First-principles data

GGA-PBEsol gives monoclinic TaNbAl6 (C2/m, #12) (under 8 GPa) a unit-cell parameter a of 9.180 Å, a cell length b of 3.761 Å, a cell length c of 7.521 Å, a density of 6.110 g cm⁻³, an average distance from each atom to its closest neighbor of 2.657 Å and a shortest Al–neighbor distance in the first coordination shell of 2.656 Å.
PET-MAD-S 1.6 (machine-learned potential) predicts that paraelectric LiNbO3 (R-3c, #167) ((0001) biaxial strain, ε = -0.5%) has a volume of 10.5 Å3/atom. In the lab, unstrained LiNbO3 (R-3c) shows a volume of 10.29 Å³/atom (diffraction).
SevenNet-0 (machine-learned potential) predicts that orthorhombic Cu2NiSn (Amm2, #38) (uniaxial strain ε = -2.4% along [010]) has a volume of 13.7 Å3/atom. In experiments on unstrained Cu2NiSn (Fm-3m), the volume is 13.26 Å³/atom (diffraction).
r²SCAN predicts that orthorhombic VTaO4 (Cmmm, #65) (uniaxial strain ε = +2.4% along [001]) has a spin polarisation near the Fermi level of 99.37 % and a largest on-site spin moment of 1.570 μ_B.
GGA-PBE gives VMnO3 (R32) a largest on-site spin moment of 4.010 μ_B.
GGA-PBE gives Sc3Ru2CoGe3 (Amm2) a largest on-site spin moment of 0.000 μ_B.
SevenNet-l3i5 (machine-learned potential) gives rhombohedral Sn2Si3C2Ge3 (R3m, #160) ((0001) biaxial strain, ε = -2.4%) (remark: doubtful: it relaxed to a cell whose proportions differ from the given one's by over 8%) a strain energy E_s of 3.204 meV atom⁻¹ and a mean biaxial stress (tension positive) of -1.182 GPa.
r²SCAN predicts that Hf3GeO8 (P-4m2) has a theoretical bandgap energy of 1.44 eV.